Crystal	Symmetry	Case	lab value	Functional	Remark	Result
B2PSb	R3m, rhombohedral	(0001) in-plane biaxial strain of +2%	-	DFT-PBEsol	-	modulus of rigidity (Hill average) 103.3 GPa; isotropic Young's modulus in the Voigt–Reuss–Hill (VRH) scheme 236.8 GPa; C11 244.6 GPa; C12 39.81 GPa; C13 34.69 GPa
TaWC	P3m1, trigonal	-	-	DFT-PBE	-	E_f -0.37 eV atom⁻¹
Nb3Os	Pm-3n, cubic	fixed Mo3Os cell	-	DFT-PBEsol	-	mean NN distance 2.544 angstrom; average distance from the Nb site to its 14 nearest neighbors 2.872 angstrom
Hf (hafnium)	Fm-3m, cubic	-	Hf (hcp, P63/mmc): resistivity 30 μΩ cm (273 K)	DFT-PBEsol	-	electron-phonon resistivity at 300 K 28.1 uOhm cm
Rb3LiI4	Pm-3m, cubic	-	-	DFT-PBEsol	doubtful: the cell and its end members may not have kept one structure	ΔE_mix vs. Fm-3m RbI and Fm-3m LiI 95.54 meV/atom
YGaN2	P3m1, trigonal	-	-	DFT-PBEsol	without LO-TO splitting	top zone-centre optical mode 630 cm-1
Ti2Ga	P6_3/mmc, hexagonal	-	-	DFT-PBEsol	-	e-ph resistivity at 300 K (I ∥ ab) 89.55 uOhm cm; phonon-limited electrical resistivity ρ_c at 300 K 36.83 uOhm cm; dimensionless electron–phonon coupling λ_el-ph 0.660; electron mean free path λ (300 K) 1.881 nm
TaW2	I4/mmm, tetragonal	-	-	DFT (r2SCAN)	-	lowest ω_opt(Γ) (< 0 if imaginary) 162.1 cm-1
anti-CdI2-type disilver fluoride	-	uniaxial strain ε = -1% along [1-100]	unstrained Ag2F (hexagonal, P-3m1): band gap 0 eV (a metal, no gap)	PBE+D3(BJ)	-	calculated energy gap 0.00 eV
CsCl-type ScPt	-	-	volume 17.48 Å³/atom (diffraction)	rev-vdW-DF2	-	cell volume per atom 17.7 A^3/atom
AuIn2Sn	P-6m2, hexagonal	-	-	vdW-DF-cx	doubtful	average band velocity magnitude at E_F 10.35 10⁵ m/s
anatase titania	-	-	smallest direct gap 3.98 eV (anatase, experiment quoted from earlier work)	DFT-PBEsol	-	calculated smallest valence-to-conduction band gap at the same k-point 2.414 eV